DFT results

* TiYSc2O6 [#155]: SevenNet-l3i5+D3(BJ) (machine-learned potential) (remark: without LO-TO splitting) top optical phonon 634 cm⁻¹
* WC-type NbN: PBEsol (remark: without LO-TO splitting) top optical phonon 548 cm⁻¹
* Pb4SSe3 [#187]: PBEsol (remark: without LO-TO splitting) top optical phonon 176 cm⁻¹
* La2PbTiO6 [#123]: MACE-MPA-0 (machine-learned potential) (remark: without LO-TO splitting) top optical phonon 665 cm⁻¹
* antifluorite Mg2Sn: MACE-MPA-0 (machine-learned potential) (remark: without LO-TO splitting) top optical phonon 199 cm⁻¹ [experimental value: highest zone-centre phonon 221 cm⁻¹ (antifluorite, ceramic, 300 K, Raman spectroscopy)]
* Cd3Y2Al3 [#187]: PET-OMat-S (machine-learned potential) (remark: without LO-TO splitting) top optical phonon 261 cm⁻¹
* Al2PAs [#156]: PBEsol (remark: without LO-TO splitting) top optical phonon 413 cm⁻¹
* MgZnO2 [P-6m2], -0.8% uniaxial strain along [0001]: PBEsol (remark: without LO-TO splitting) top optical phonon 500 cm⁻¹
* PtCu2 [#139]: PBE (remark: without LO-TO splitting) top optical phonon 226 cm⁻¹
* wurtzite HgS [#186], fixed CdS cell: Stillinger-Weber (force field) (remark: without LO-TO splitting) top optical phonon 353 cm⁻¹ [experimental value: unstrained HgS (P3121): highest zone-centre phonon 342 cm⁻¹ (Raman and infrared spectroscopy)]
* Sb6TeSe5 [P3m1]: optB88-vdW (remark: without LO-TO splitting) top optical phonon 186 cm⁻¹
* BiTiO3 [#160]: MACE-MPA-0 (machine-learned potential) (remark: without LO-TO splitting) top optical phonon 454 cm⁻¹
* HgZnSSe [#25]: SevenNet-0 (machine-learned potential) (remark: without LO-TO splitting) top optical phonon 228 cm⁻¹
* ZrPCl [P3m1], -1.6% biaxial strain in the (0001) plane: PBE+D3(BJ) (remark: without LO-TO splitting) top optical phonon 367 cm⁻¹
* InSe [#140]: PBEsol (remark: without LO-TO splitting) top optical phonon 229 cm⁻¹ [experimental value: InSe (γ (3R), R3m): highest zone-centre phonon 225 cm⁻¹ (single crystal, A1 nonpolar mode, Raman scattering)]
* Cu2ZnSiO4 [P-3m1]: MACE-MPA-0 (machine-learned potential) (remark: without LO-TO splitting) top optical phonon 665 cm⁻¹
* InSbSeTe2, two-dimensional (2D) nanosheet: PBE (remark: without LO-TO splitting) top optical phonon 176 cm⁻¹
* K2TaNbO6 [#123], uniaxial strain ε = +3% along [100]: LDA (remark: without LO-TO splitting) top optical phonon 861 cm⁻¹
* Sn2GePb5 [#156]: PBEsol (remark: without LO-TO splitting) top optical phonon 168 cm⁻¹
* NbAs [#109], -2% (001) biaxial strain: PBEsol (remark: without LO-TO splitting) top optical phonon 285 cm⁻¹ [experimental value: NbAs (I41md): highest zone-centre phonon 268 cm⁻¹ (at room temperature, by Raman spectroscopy, on a single crystal)]
* zinc-blende InP [F-43m], +1.6% uniaxial strain along [001]: Vashishta (force field) (remark: without LO-TO splitting) top optical phonon 317 cm⁻¹ [experimental value: InP (F-43m): highest zone-centre phonon 304 cm⁻¹ (at room temperature, by Raman scattering, on a single crystal)]
* ZnAl6SiN8 [#6]: MACE-MPA-0+D3(BJ) (machine-learned potential) (remark: without LO-TO splitting) top optical phonon 928 cm⁻¹
* KNbSe2 [#194]: PBE (remark: without LO-TO splitting) top optical phonon 296 cm⁻¹
* ThCN [#12]: PBEsol (remark: without LO-TO splitting) top optical phonon 1840 cm⁻¹
* Co3Ge2Se2 [#166]: PET-OMat-S (machine-learned potential) (remark: without LO-TO splitting) top optical phonon 365 cm⁻¹
* CdZnSSe [R3m], +0.5% biaxial strain in the (0001) plane: PET-OMat-S (machine-learned potential) (remark: without LO-TO splitting) top optical phonon 259 cm⁻¹
* Zr2N2O [#139]: PBEsol (remark: without LO-TO splitting) top optical phonon 757 cm⁻¹
* Fe6Zn2BN [P4/mmm]: MACE-MPA-0 (machine-learned potential) (remark: without LO-TO splitting) top optical phonon 702 cm⁻¹
* RuNiSi2 [#4], uniaxial strain ε = -1% along [001]: PBEsol (remark: without LO-TO splitting) top optical phonon 443 cm⁻¹
* Ni4AgCuSb2 [#6]: PET-OMat-S (machine-learned potential) (remark: without LO-TO splitting) top optical phonon 231 cm⁻¹
* α-PbF2 [#62]: PBE (remark: without LO-TO splitting) top optical phonon 337 cm⁻¹ [experimental value: PbF2 (Fm-3m): highest zone-centre phonon 257 cm⁻¹ (300 K, Raman scattering)]
* TiNBr, two-dimensional (2D) nanosheet: PET-OMat-S (machine-learned potential) (remark: without LO-TO splitting) top optical phonon 606 cm⁻¹